| Crystal | Space group | Case | Method | Remark | Result | expt. |
|---|---|---|---|---|---|---|
| ordered GaP₀.₅As₀.₅ | Cm | - | DFT-PBE | - | mean atomic volume 22.2 Å³ per atom | - |
| MgAl2O4 | Pnma | - | DFT-PBE | - | mean atomic volume 9.3 Å³ per atom | MgAl2O4 (Fd-3m): volume = 9.87 Å³/atom (diffraction) |
| TlTi₅Se₈ | C2/m | at 1 GPa | DFT-r2SCAN | - | theoretical electronic band gap 0.00 eV | - |
| Li₂PNO₂ | Cmc2₁ | +1% biaxial strain in the (010) plane | revPBE+D3(BJ) | - | E_strain 1.216 meV per atom; mean in-plane normal stress in the tension-positive convention 2.040 GPa | - |
| B2 RhAl | Pm-3m | at 5 GPa | DFT-PBEsol | - | mean atomic volume 12.8 Å³ per atom | - |
| NiRu | R3̄m | - | DFT-PBEsol | doubtful | ħω_p,c 6.763 eV | - |
| SnZnSe₂ | P3m1 | - | DFT-PBEsol | - | ΔEf -0.39 eV atom⁻¹ | - |
| Cu₄Al₃ | C2/m | - | DFT-r2SCAN | - | lattice constant a 8.490 angstrom; b-axis length 2.740 angstrom; c-axis length 7.722 angstrom; volumetric mass density 6.207 g/cm^3; ⟨dNN⟩ 2.537 angstrom; conventional-cell β 93.43 deg | Cu4Al3 (ζ): density = 5.6 g/cm³ |
| ordered Si₀.₅Ge₀.₅O₂ | P4̄2₁m | - | DFT-PBEsol | doubtful: it includes the strain energy of another functional's geometry | ΔEf -2.22 eV atom⁻¹ | - |
| Zr₄CP₄ | I4/mmm | - | LAK | - | mean atomic volume 24.8 Å³ per atom | - |
| MoO₂Se | P4/mmm | - | PBEsol+U | - | mean atomic volume 17.8 Å³ per atom | - |
| Ta2WMoS8 | Pmm2 | +2.4% uniaxial strain along [100] | PBE+D3(BJ) | - | longest center-to-vertex distance in the Ta coordination polyhedron 2.458 angstrom; mean transverse strain ε_trans -0.411 % | - |
| gallium vanadate | Pmc2₁ | - | DFT-PBE | doubtful | me* 2.63 m_0 | - |
| ordered Ga₀.₇₅Al₀.₂₅P | Amm2 | at 1.5 GPa | HSE06@PBE | - | theoretical electronic band gap 2.24 eV | - |
| Hf2N2O | C2/c | -1% biaxial strain in the (001) plane | DFT-r2SCAN | - | theoretical direct gap Eg,dir 2.575 eV | - |
| MoGeSi | I4mm | +3% biaxial strain in the (001) plane | DFT-PBEsol | - | mean atomic volume 15.1 Å³ per atom | - |
| Hf2SSe3 | P-3m1 | -1% biaxial strain in the (0001) plane | CHGNet 0.3.0+D3(BJ) (machine-learned potential) | - | mean atomic volume 22.9 Å³ per atom | - |
| defect pyrochlore silver tantalate | - | +2.4% biaxial strain in the (110) plane, other dimensions held | DFT-r2SCAN | - | ⟨dNN⟩ 2.128 angstrom; shortest O–neighbor distance in the first coordination shell 1.965 angstrom; longest center-to-vertex distance in the O coordination polyhedron 2.006 angstrom | - |
| zirconium silicon sulfide | P4/nmm | - | DFT (LDA) | - | lowest optical phonon frequency at Γ (imaginary shown as negative) 135.9 cm^-1 | - |
| TiV₂RuO₆ | R3 | - | r2SCAN+rVV10 | - | magnetic moment per atom 0.40 μB/atom | - |
| AlGaPAs | Pmc2₁ | - | GFN1-xTB (tight binding) | - | mean atomic volume 22.2 Å³ per atom | - |
| GeSiN₂O | Cc | - | rev-vdW-DF2 | - | theoretical direct gap Eg,dir 3.838 eV | - |
| Sc2GaAlO6 | R3 | - | SevenNet-l3i5 (machine-learned potential) | without LO-TO splitting | highest-frequency Γ mode without LO–TO splitting 654 cm^-1 | - |
| EuZrO₂S | P4/mmm | - | DFT-PBEsol | doubtful | near-Fermi-level density of states (DOS, window half-width ≈ 0.2 eV) 0.316 states/eV per atom; near-EF spin polarization 79.47 % | - |